Simulation summary

[PET-OMat-S (machine-learned potential)] Pb2Sn2S2TeSe (Pm, No. 6), m/n superlattice, m = 1, n = 1: volume = 29 Å^3/atom
[vdW-DF2] InGaSSe, ultrathin sheet, two stacked monolayers, same orientation, sulfur over hollow sites (remark: doubtful): ionisation energy = 5.6 eV
[PBEsol+D3(BJ)] ordered AlTe0.5Se0.5, ultrathin sheet: calculated smallest valence-to-conduction band gap at the same k-point = 1.858 eV
[RPBE] ordered In0.5Al0.5As (R3m, No. 160): orientationally averaged effective hole mass (harmonic average) = 0.104 mₑ
[DFT-LDA] FeCoNi (P3m1, No. 156): electronic DOS in a window of about ±0.4 eV centered on the Fermi energy = 1.297 states/eV per atom, near-EF spin polarization = -48.72 %, largest local spin magnetic moment μ_spin = 2.471 Bohr magnetons
[r2SCAN meta-GGA] ordered Si0.5Ge0.5C3 (P-4m2, No. 115), m/n superlattice, m = 1, n = 1: electron band mass = 0.46 mₑ
[SevenNet-0 (machine-learned potential)] MnFe2Ni (Pmmm): ΔHf = 0.0 eV/atom
[rev-vdW-DF2] carbon, ultrathin sheet, two stacked monolayers, same orientation, carbon over hollow sites: lattice parameter a = 2.465 Å, mean nearest-neighbour (NN) spacing = 1.423 Å, thickness d from the bottommost to the topmost atom = 3.366 Å, centre-to-centre interlayer spacing = 3.365 Å
[PET-OMat-S (machine-learned potential)] CoNiCu2 (P3m1, No. 156): volume = 11 Å^3/atom
[PET-OMat-S (machine-learned potential)] Ti2TaCrC2 (P63/mmc, No. 194): volume = 12 Å^3/atom
[DFT (PBEsol)] vacancy-ordered double perovskite rubidium hexachlorostannate: volume = 29 Å^3/atom [measured: volume 28.94 Å³/atom (diffraction)]
[DFT (PBEsol)] Hf3Zr3C2N2 (R-3, No. 148), m/n superlattice, m = 2, n = 2: calculated VBM–CBM gap = 0.0 eV